{"compound": "SrCoO6Br", "space_group": "P312", "system": "+1% uniaxial strain along [0001], other dimensions held", "method": "PBEsol", "remark": "without LO-TO splitting", "ω_max(Γ) [cm⁻¹]": 689}
{"compound": "RuPt3", "space_group": "#47", "method": "PBEsol", "remark": "without LO-TO splitting", "ω_max(Γ) [cm⁻¹]": 207}
{"compound": "CsNO3", "space_group": "#160", "method": "PBEsol", "remark": "without LO-TO splitting", "ω_max(Γ) [cm⁻¹]": 1373}
{"compound": "WMoRhCu", "space_group": "#47", "system": "in the unit cell of WMoRhPt", "method": "r2SCAN", "remark": "without LO-TO splitting", "ω_max(Γ) [cm⁻¹]": 205}
{"compound": "Cs2PdO2", "space_group": "Cmc21", "method": "PBEsol", "remark": "without LO-TO splitting", "ω_max(Γ) [cm⁻¹]": 503}
{"compound": "Cu2InAlSe3S", "space_group": "#1", "method": "HSE06", "remark": "without LO-TO splitting", "ω_max(Γ) [cm⁻¹]": 407}
{"compound": "AuInPd2", "space_group": "#123", "method": "PBEsol", "remark": "without LO-TO splitting", "ω_max(Γ) [cm⁻¹]": 172}
{"compound": "CoPdAs", "space_group": "#216", "system": "in the unit cell of RuPdAs", "method": "SOGGA", "remark": "without LO-TO splitting", "ω_max(Γ) [cm⁻¹]": 216}
{"compound": "AlB2P2Sb", "space_group": "#156", "method": "SevenNet-l3i5 (machine-learned potential)", "remark": "without LO-TO splitting", "ω_max(Γ) [cm⁻¹]": 653}
{"compound": "PdNiAuIn", "space_group": "#47", "system": "under biaxial strain of -3% in the (001) plane, other dimensions fixed", "method": "r2SCAN", "remark": "without LO-TO splitting", "ω_max(Γ) [cm⁻¹]": 231}
{"compound": "Y2AsN", "space_group": "P4/mmm", "method": "r2SCAN", "remark": "without LO-TO splitting", "ω_max(Γ) [cm⁻¹]": 287}
{"compound": "LiNbO3-type MgTiO3", "space_group": "R3c", "system": "+2% biaxial strain in the (10-10) plane, other dimensions held", "method": "r2SCAN", "remark": "without LO-TO splitting", "ω_max(Γ) [cm⁻¹]": 776, "experimental value": "unstrained MgTiO3 (R-3): highest zone-centre phonon = 714 cm⁻¹ (powder, 293 K, Raman spectroscopy)"}